First-principles data

LAK gives Ti2RuCu (P4mm) (remark: doubtful: it includes the strain energy of another functional's geometry) a formation enthalpy of -0.17 eV/atom.
vdW-DF2 predicts that BiIn₂GaO₆ (R3) (remark: doubtful: it includes the strain energy of another functional's geometry) has a formation enthalpy of -1.65 eV/atom.
When CoAs (Pnma) is measured, the formation enthalpy is -40.6 kJ/mol (298.15 K). DFT-PBEsol predicts that MnP-type CoAs has a formation enthalpy of -0.37 eV/atom.
rSCAN gives LuScTa₂O₈ (P2) a formation enthalpy of -3.54 eV/atom.
vdW-DF-C09 gives Ni3PSn2Cl (R3m) (remark: doubtful: it includes the strain energy of another functional's geometry) a formation enthalpy of -0.32 eV/atom.
As measured, CsPbI3 (Pnma) has a formation enthalpy of -538.9 kJ/mol (solution calorimetry in DMSO). DFT-PBEsol gives α-CsPbI3 (Pm-3m) a formation enthalpy of -1.16 eV/atom.
Measurements on SnSb2Te4 (R-3m) find a formation enthalpy of -143.6 kJ/mol (298 K, EMF measurements). revTPSS predicts that SnSb2Te4 (I-4m2) (remark: doubtful: it includes the strain energy of another functional's geometry) has a formation enthalpy of -0.09 eV/atom.
DFT (r2SCAN) gives Ba₃HfTi₂O₉ (Amm2) a formation enthalpy of -3.55 eV/atom.
DFT (LDA) predicts that Nb₃MoS₈ (P6̄m2) (remark: doubtful: it includes the strain energy of another functional's geometry) has a formation enthalpy of -1.18 eV/atom.
DFT-PBEsol gives In₃Ga₂AlSb₆ (C2) a formation enthalpy of -0.09 eV/atom.
DFT-PBE gives V₃Mn₃Pb₂ (Pm) (remark: doubtful: it includes the strain energy of another functional's geometry) a formation enthalpy of 0.25 eV/atom.
DFT-PBE predicts that SnHfO4 (I41md) has a formation enthalpy of -2.57 eV/atom.
optB88-vdW predicts that TiMoN₂ (R3̄m) (remark: doubtful: it includes the strain energy of another functional's geometry) has a formation enthalpy of -1.36 eV/atom.
DFT-PBEsol gives Cu₆P₃As (R3̄m) a formation enthalpy of 0.11 eV/atom.
DFT (r2SCAN) gives GeSiO4 (Cmmm) a formation enthalpy of -2.37 eV/atom.
r2SCAN+D3(BJ) gives In₂SSe₂ (P3̄m1) a formation enthalpy of -0.69 eV/atom.